DFT results

Task: estimate the DFT (r2SCAN) result for Lu3ScS3O4 in Amm2.
Answer: unit-cell parameter a 8.010 Å, unit-cell edge length b 3.636 Å, length of lattice vector c 11.65 Å, crystallographic density Dx 7.142 g/cm^3 and ⟨dNN⟩ 2.199 Å

Q: What does DFT (r2SCAN) give for MgZnS2 in P3m1, #156 (under 4 GPa pressure)?
A: The unit-cell parameter a is 3.837 Å, the length of lattice vector c is 6.272 Å, the crystallographic density Dx is 3.193 g/cm^3, the ⟨dNN⟩ is 2.325 Å, the distance from zinc to the closest atom in its first coordination shell is 2.300 Å and the d_max from Zn to its first coordination shell is 2.333 Å.

Task: estimate the DFT (r2SCAN) result for Sc2Ag3 in I4/mmm, #139.
Answer: unit-cell parameter a 3.503 Å, length of lattice vector c 15.61 Å, crystallographic density Dx 7.170 g/cm^3, ⟨dNN⟩ 2.910 Å and average distance between Sc and its 14 nearest neighbours 3.130 Å

Task: estimate the DFT (PBEsol) result for CoTe5 in P2/m, #10 (under 2 GPa pressure).
Answer: unit-cell parameter a 3.829 Å, unit-cell edge length b 5.834 Å, length of lattice vector c 7.281 Å, crystallographic density Dx 7.338 g/cm^3, ⟨dNN⟩ 2.737 Å and distance from tellurium to the closest atom in its first coordination shell 2.512 Å

Task: estimate the DFT (r2SCAN) result for RbLiCl2 in P4/nmm, #129 (uniaxially strained by +0.8% along [001]).
Answer: unit-cell parameter a 4.763 Å, length of lattice vector c 9.233 Å, crystallographic density Dx 2.589 g/cm^3, ⟨dNN⟩ 2.622 Å, distance from rubidium to the closest atom in its first coordination shell 3.307 Å and d_max from Rb to its first coordination shell 3.935 Å

In the lab, CS2 (phase not stated) at ambient pressure shows a density of 1.5539 g/cm³ (157.5 K).
Q: What does r²SCAN+D3(BJ) give for carbon disulfide in R-3c, #167 (under 2 GPa pressure)?
A: The unit-cell parameter a is 11.31 Å, the length of lattice vector c is 14.24 Å, the crystallographic density Dx is 1.923 g/cm^3, the ⟨dNN⟩ is 1.549 Å, the distance from sulfur to the closest atom in its first coordination shell is 1.547 Å and the d_max from S to its first coordination shell is 1.549 Å.

Task: estimate the DFT (r2SCAN) result for Cu2In in Cmcm, #63 (+1.5% isotropic strain within the (001) plane).
Answer: unit-cell parameter a 8.937 Å, unit-cell edge length b 4.812 Å, length of lattice vector c 4.247 Å, crystallographic density Dx 8.797 g/cm^3, ⟨dNN⟩ 2.577 Å and distance from indium to the closest atom in its first coordination shell 2.717 Å

Q: What does DFT (r2SCAN) give for InGa4BP6 in P3m1?
A: The unit-cell parameter a is 3.809 Å, the length of lattice vector c is 18.82 Å, the crystallographic density Dx is 4.145 g/cm^3 and the ⟨dNN⟩ is 2.281 Å.

Q: What does DFT (r2SCAN) give for Cu2PS4 in I-42m (-1.2% biaxial strain in the (001) plane)?
A: The unit-cell parameter a is 5.410 Å, the length of lattice vector c is 9.215 Å, the crystallographic density Dx is 3.525 g/cm^3, the ⟨dNN⟩ is 2.120 Å, the distance from sulfur to the closest atom in its first coordination shell is 2.060 Å and the d_max from S to its first coordination shell is 2.270 Å.

Task: estimate the DFT (r2SCAN) result for Zr4GaN2S in P-6m2, #187.
Answer: unit-cell parameter a 3.328 Å, length of lattice vector c 12.96 Å, crystallographic density Dx 6.610 g/cm^3 and ⟨dNN⟩ 2.402 Å

Task: estimate the DFT (r2SCAN) result for CsBrF2 in R-3m, #166 (-0.75% isotropic strain within the (0001) plane).
Answer: unit-cell parameter a 5.657 Å, length of lattice vector c 10.13 Å, crystallographic density Dx 4.450 g/cm^3, ⟨dNN⟩ 2.251 Å, distance from bromine to the closest atom in its first coordination shell 1.969 Å and d_max from Br to its first coordination shell 1.969 Å

As measured, unstrained BeTe (F-43m) has a density of 5.09 g/cm³.
Q: What does DFT (r2SCAN) give for wurtzite beryllium telluride (-1.2% isotropic strain within the (0001) plane)?
A: The unit-cell parameter a is 3.941 Å, the length of lattice vector c is 6.614 Å, the crystallographic density Dx is 5.099 g/cm^3, the ⟨dNN⟩ is 2.429 Å, the distance from beryllium to the closest atom in its first coordination shell is 2.429 Å and the d_max from Be to its first coordination shell is 2.458 Å.

Task: estimate the DFT (PBEsol) result for ScCu4Zn in F-43m, #216.
Answer: unit-cell parameter a 6.835 Å, crystallographic density Dx 7.584 g/cm^3 and ⟨dNN⟩ 2.549 Å

In the lab, unstrained MgMoN2 (P63/mmc) shows a = 2.911, c = 10.55 Å (298 K, diffraction).
Q: What does DFT (r2SCAN) give for MgMoN2 in P6_3/mmc, #194 (uniaxially strained by +2% along [0001])?
A: The unit-cell parameter a is 2.903 Å, the length of lattice vector c is 10.74 Å, the crystallographic density Dx is 6.284 g/cm^3, the ⟨dNN⟩ is 2.135 Å, the distance from nitrogen to the closest atom in its first coordination shell is 2.123 Å and the d_max from N to its first coordination shell is 2.171 Å.

As measured, NbO (Pm-3m) has a = 4.21 Å (NaCl type) and a density of 7.3 g/cm³ (X-ray).
Q: What does DFT (r2SCAN) give for niobium monoxide in Pm-3m, #221?
A: The unit-cell parameter a is 4.218 Å, the crystallographic density Dx is 7.229 g/cm^3, the ⟨dNN⟩ is 2.109 Å, the distance from niobium to the closest atom in its first coordination shell is 2.109 Å and the d_max from Nb to its first coordination shell is 2.109 Å.

Q: What does DFT (r2SCAN) give for Sb2Al3P5 in I-4m2, #119 (under 3 GPa pressure)?
A: The unit-cell parameter a is 3.799 Å, the length of lattice vector c is 31.22 Å, the crystallographic density Dx is 3.533 g/cm^3 and the ⟨dNN⟩ is 2.428 Å.